Simulation summary

In the lab, GeO8Zr3 (I-42m) shows a volume of 10.91 Å³/atom (diffraction). At the DFT-PBEsol level, monoclinic GeO8Zr3 (space group C2/m) shows a volume of 11.8 Å³/atom.

According to DFT-PBEsol, As2Sb2SeSTe4 (space group Imm2) has a volume of 26.2 Å³/atom.

At the BLYP level, rhombohedral MoNbS6V2 (space group R3) (remark: doubtful: it relaxed to a cell whose proportions differ from the given one's by over 8%) shows a volume of 18.6 Å³/atom.

At the DFT-PBEsol level, rhombohedral PPb5 (space group R32) shows a volume of 27.2 Å³/atom.

In experiments on GaN (P63mc), the volume is 11.52 Å³/atom (diffraction). At the DFT-PBEsol level, zincblende gallium(III) nitride (space group F-43m) shows a volume of 11.4 Å³/atom.

According to PET-OMat-S (machine-learned potential), Sb2RuAlO6 (space group C2/m) has a volume of 12.2 Å³/atom.

At the DFT-PBEsol level, AlC2Zr3 MAX phase (space group P6_3/mmc) shows a volume of 15.6 Å³/atom.

At the vdW-DF level, rhombohedral Al2Se2Te (space group R-3m) shows a volume of 26.0 Å³/atom.

According to MACE-MPA-0 (machine-learned potential), orthorhombic NbSbSe4 (space group Cmmm) has a volume of 27.6 Å³/atom.

As measured, unstrained NiCrO4 (Cmcm) has a volume of 11.51 Å³/atom (diffraction). At the DFT-r2SCAN level, orthorhombic nickel(II) chromate (space group Cmcm) (+1% uniaxial strain along [100]) shows a volume of 11.4 Å³/atom.

According to DFT-PBEsol, In2AsSb (space group P-4m2) has a volume of 31.4 Å³/atom.

According to DFT-PBEsol, orthorhombic GeHgNa2O4 (space group Pmm2) (at 4.5 GPa) has a volume of 11.5 Å³/atom.